Task: estimate the LDA+SOC result for ZrTi$_2$B$_2$ in I4/mmm.
Answer: density of electronic states g(E) within roughly 0.2 eV on either side of the Fermi level 0.804 states/eV per atom

Q: What does r2SCAN+D3(BJ)+SOC give for Cd$_3$Zn$_5$S$_8$ in P3m1?
A: The computed smallest direct gap is 1.819 eV.

Q: What does r2SCAN+D4 give for Hg3ZnSe4 in R3m (+2% biaxial strain in the (11-20) plane, other dimensions held)?
A: The strain energy is 8.203 meV atom⁻¹ and the average in-plane stress (tensile positive) is 2.292 GPa.

Task: estimate the PET-OMat-S (machine-learned potential) result for In$_2$BN$_2$As in P3m1.
Answer: ΔH$_f$ 0.18 eV/atom

Task: estimate the PET-MAD-S 1.6+D3(BJ) (machine-learned potential) result for InAl$_3$P$_4$ in Amm2.
Answer: average κ$_L$ at room temperature 36.18 W/m-K and κ$_l$,avg (300 K, no isotope scattering) 36.26 W/m-K

Task: estimate the PET-OMAD-S (machine-learned potential) result for Al$_5$NP$_4$ in I-4 (remark: without LO-TO splitting).
Answer: ω$_{max}$(Γ) 578 cm⁻¹

Task: estimate the SevenNet-l3i5 (machine-learned potential) result for Hf$_4$ZrCu in P4/mmm.
Answer: elastic stiffness coefficient c$_{44}$ 30.48 GPa, isotropic Poisson ratio (VRH) 0.378, speed of sound (longitudinal, polycrystalline) 3.379 km s⁻¹, polycrystalline transverse sound velocity 1.495 km s⁻¹ and Debye temperature derived from elastic moduli 182.6 K

Task: estimate the DFT-PBEsol result for BeZnTe2 in P-4m2 (+1.6% uniaxial strain along [110], other dimensions held).
Answer: strain energy 1.521 meV atom⁻¹ and applied uniaxial stress (σ > 0 for tension) 1.298 GPa

Task: estimate the DFT-PBEsol result for TiCu7 in Fm-3m (on the lattice of TiIr7) (remark: doubtful).
Answer: maximum atom-resolved spin moment 0.563 μB

Q: What does MACE-MPA-0 (machine-learned potential) give for MgPt3In2 in P-3m1 (remark: without LO-TO splitting)?
A: The ω$_{max}$(Γ) is 235 cm⁻¹.

Task: estimate the DFT (LDA) result for palmierite-type Ba$_3$Nb$_2$O$_8$ in R-3m (remark: doubtful: it includes the strain energy of another functional's geometry).
Answer: ΔH$_f$ -3.22 eV/atom

Task: estimate the LDA+SOC result for Ba$_3$MgO in Pm-3m.
Answer: density of electronic states g(E) within roughly 0.2 eV on either side of the Fermi level 1.040 states/eV per atom

Q: What does HSE12s give for B2 PdCu in Pm-3m?
A: The computed band gap E$_g$ is 0.00 eV.
Measurements on it find a band gap of 0 eV (metallic, no gap).

Q: What does HISS+SOC give for Cd$_2$PbO$_4$ in C2/m?
A: The computed band gap E$_g$ is 1.95 eV.
When Cd2PbO4 (amorphous) is measured, the optical gap is 1.8 eV.

Q: What does GFN1-xTB (tight binding) give for Cu$_7$Ga in Fm-3m?
A: The speed of sound (longitudinal, polycrystalline) is 3.576 km s⁻¹, the polycrystalline transverse sound velocity is 1.621 km s⁻¹ and the Debye temperature derived from elastic moduli is 223.4 K.

Q: What does PBEsol+D3(BJ) give for orthorhombic tridymite (silica) in C222$_1$ (-1% equibiaxial strain in (001))?
A: The computed band gap E$_g$ is 5.65 eV.
In experiments on SiO2 (P3221), the optical gap is 8.5 eV (the onset of absorption, not the exciton's peak, at 80 K, by optical absorption, on a single crystal).

Task: estimate the DFT-HSE06 result for Ru$_2$CoAl$_4$ in R-3m ([11-20] axis strained uniaxially by -2%).
Answer: density of electronic states g(E) within roughly 0.2 eV on either side of the Fermi level 0.282 states/eV per atom, strain energy 3.893 meV atom⁻¹ and applied uniaxial stress (σ > 0 for tension) -4.378 GPa

Task: estimate the HISS result for LuHfSbO$_6$ in P312.
Answer: computed smallest direct gap 5.969 eV

Q: What does r2SCAN+D3(BJ) give for ZrTiGeSi$_3$ in C2?
A: The density of electronic states g(E) within roughly 0.2 eV on either side of the Fermi level is 0.323 states/eV per atom.

Task: estimate the DFT-PBEsol result for LiOsF$_6$ in P312 (remark: doubtful).
Answer: directional harmonic mean hole mass ⟨1/m$_h$*⟩⁻¹ 6.135 m0

Q: What does DFT-PBEsol give for TaAlPt$_3$ in Cmcm?
A: The density of electronic states g(E) within roughly 0.2 eV on either side of the Fermi level is 0.334 states/eV per atom.

Task: estimate the DFT-HSE06 result for Mg5Zn in P-62m.
Answer: computed band gap E$_g$ 0.00 eV

Q: What does r2SCAN+D3(BJ) give for Hg$_2$Ga$_2$Se$_3$Te in R3m?
A: The ρ$_{calc}$ is 6.415 g/cm³, the nearest-neighbor distance averaged over all atoms is 2.540 Å, the unit-cell edge length a is 4.209 Å, the c is 45.81 Å and the Hg-site bond length averaged over the 4 nearest neighbours is 2.668 Å.

Task: estimate the Vashishta (force field) result for SiC in P3m1 (+1.5% uniaxial strain along [11-20]) (remark: without LO-TO splitting).
Answer: ω$_{max}$(Γ) 1023 cm⁻¹
Experiment gives unstrained SiC (3-layer polytype, F-43m) a highest zone-centre phonon of 795 cm⁻¹ (Raman).

Task: estimate the DFT-r2SCAN result for KLiMgTe$_2$ in I-4m2.
Answer: electron effective mass m* 0.24 m0

Task: estimate the DFT-HSE06 result for Ga$_2$AlPSb$_2$ in P3m1.
Answer: computed smallest direct gap 0.781 eV

Q: What does PET-OMAD-S (machine-learned potential) give for Sr$_2$YAgSe$_4$ in P2/m?
A: The cell volume per atom is 26.2 Å³ per atom.

Task: estimate the DFT-PBEsol result for Hg2ZnCd3Se6 in P1.
Answer: bulk modulus B$_0$ 53 GPa

Q: What does r2SCAN+D3(BJ)-ATM give for MgHfSiO5 in C2/c?
A: The directional harmonic mean hole mass ⟨1/m$_h$*⟩⁻¹ is 3.078 m0.

Q: What does DFT-HSE06 give for Ba$_2$SrO$_3$ in Immm (+3% uniaxial deformation along [010], cell otherwise fixed)?
A: The computed smallest direct gap is 3.790 eV.

Q: What does vdW-DF-cx give for LaScIn in P4/nmm?
A: The density of electronic states g(E) within roughly 0.2 eV on either side of the Fermi level is 1.599 states/eV per atom.

Task: estimate the DFT-PBEsol result for SnPbSe$_4$O$_{12}$ in P-1.
Answer: ΔH$_f$ -0.97 eV/atom